Calculated properties

| Crystal | Space group | Method | Cell volume per atom [A^3/atom] | expt. |
|---|---|---|---|---|
| Cs2GeSe4Zn | C2, No. 5 | r²SCAN | 34.8 | - |
| N15Zr11 | C2/m, No. 12 | r²SCAN | 13.7 | - |
| GeMg3Te | R-3m, No. 166 | r2SCAN+rVV10 | 25.9 | - |
| BHf2Pb2 | P-3m1, No. 164 | r²SCAN | 23.0 | - |
| Hf11NiO24 | P2, No. 3 | r²SCAN | 11.9 | - |
| Al6Cd2Te11 | C2, No. 5 | r2SCAN+rVV10 | 31.9 | - |
| high-temperature yttrium orthoborate | C2/c, No. 15 | r²SCAN | 12.0 | YBO3 (Cmcm): volume 10.89 Å³/atom (diffraction) |
| O5RbTi2Tl | Cm, No. 8 | HSE | 16.7 | - |
| Li2ZnSiSe2S2 | Pmn21 | r²SCAN | 21.1 | - |
| FrMgSb | P63/mmc | r²SCAN | 42.5 | - |
| NiOsSb4 | P21/c, No. 14 | r²SCAN | 21.8 | - |
| C8Nb3Y6 | P-31m, No. 162 | r²SCAN | 15.0 | - |
| AgF4Y | Pnma, No. 62 | r²SCAN | 13.0 | - |
| AgGaLi2S5Si | P21, No. 4 | HSE | 20.3 | - |
| CoRh2Ti | P4/mmm, No. 123 | r²SCAN | 13.5 | - |
| BaSbSr | I4/mmm, No. 139 | r2SCAN+rVV10 | 40.3 | - |
| AuLaO2 | R-3m, No. 166 | r²SCAN | 19.4 | - |
| BaGeC | Immm | r2SCAN+rVV10 | 24.4 | - |
| C4CaN4Pt | I4/m, No. 87 | r2SCAN+rVV10 | 18.5 | - |
| AuBa2N | R-3m, No. 166 | r²SCAN | 28.2 | - |
| Cu3K3S7W2 | P21, No. 4 | r²SCAN | 25.8 | - |
| CsTeO3F | P21/c | r2SCAN+rVV10 | 19.8 | - |
| Hf8Mo3Re10W2Zn | C2/m, No. 12 | GGA-PBEsol | 17.0 | - |
| TlGaSe2 | I4/mcm | r²SCAN | 26.7 | volume 26.01 Å³/atom (diffraction) |